TaNi3 (P21/m); DFT-HSE06; volume per atom 11.9 A^3/atom; vs lab value: TaNi3 (Pmmn): volume = 12.22 Å³/atom (diffraction)
β-HfB2O5; PET-OMAD, Reuss's bound at 300 K, on a structure that the potential relaxed and DFT didn't; K_0 214 GPa; vs lab value: bulk modulus = 223 GPa (single crystal, synchrotron single-crystal X-ray diffraction in a diamond anvil cell)
rhombohedral antimony(III) telluride; DFT-r2SCAN; static dielectric constant 145.0; vs lab value: static permittivity = 168 (in the basal plane)
chrysoberyl (beryllium aluminate); DFT-r2SCAN; elastic stiffness c33 533 GPa; elastic stiffness c44 150 GPa; elastic stiffness c66 148 GPa
L21 AlMnCu2; DFT-PBEsol; volume per atom 12.5 A^3/atom; vs lab value: volume = 13.17 Å³/atom (diffraction)
tetragonal LaOCl (P4/nmm), on the r2SCAN structure; mTASK; theoretical E_gap 5.83 eV
hexagonal vanadium disilicide; DFT-HSE06; spin contribution to the V magnetic moment 0.42 μ_B
spinel tricobalt tetrasulfide; r2SCANh; theoretical smallest direct gap 1.80 eV
cubic strontium fluoride; RPBE; static dielectric constant 9.1; vs lab value: static permittivity = 6.6
antifluorite magnesium silicide, geometry optimized with r2SCAN; DFT-HSE06 (remark: on the structure from r²SCAN, of the electrons alone, at long wavelengths); optical index n 3.59; n_max − n_min 0.000; vs lab value: refractive index = 3.65
hexagonal WC (P-6m2); HSEsol; G (polycrystalline average) 329 GPa; E_iso 790 GPa; aggregate Poisson's ratio 0.202; elastic stiffness c11 806 GPa; elastic stiffness c12 267 GPa; elastic stiffness c13 187 GPa; vs lab value: shear modulus = 282 GPa (hexagonal), Young's modulus = 720 GPa (298 K), Poisson's ratio = 0.22 (298 K), C11 = 720 GPa (single crystal, ultrasonic pulse-echo), C12 = 254 GPa (single crystal), C13 = 267 GPa (single crystal)
6H-ZnBa3Sb2O9; HSE06, corrected for spin-orbit coupling; theoretical smallest direct gap 4.22 eV
cubic cadmium indium sulfide (Fd-3m); PBE0; cell parameter a 10.899 Å; vs lab value: a = 10.86 Å (spinel)
B1 chromium nitride, geometry optimized with r2SCAN; B3LYP; theoretical E_gap 1.72 eV
wurtzite zinc oxide (P63mc); revPBE+D3; longitudinal wave velocity v_l 5.71 km/s; transverse sound velocity v_t 2.56 km/s; Debye temp. 374 K; vs lab value: longitudinal speed of sound = 6350 m/s, transverse speed of sound = 2.95 km/s (zincite), Debye temperature = 415 K
KAg2SbS4 (I-42m); DFT-HSE06; cell parameter a 6.811 Å; cell length c 9.025 Å; vs lab value: a = 6.886, c = 8.438 Å (diffraction)